formula  space group  measured  method  result
orthorhombic MgGeN$_{2}$  -  -  AFQMC on the volume (with the RPA's size correction and r2SCAN's curve)  AFQMC atomic volume 11.82 Å³ per atom; B$_{0}$ (AFQMC) 153 GPa
SnF$_{4}$  I4/mmm, No. 139  volume = 13.01 Å³/atom (diffraction)  AFQMC on the volume (with the RPA's size correction and r2SCAN+rVV10's curve)  AFQMC atomic volume 12.73 Å³ per atom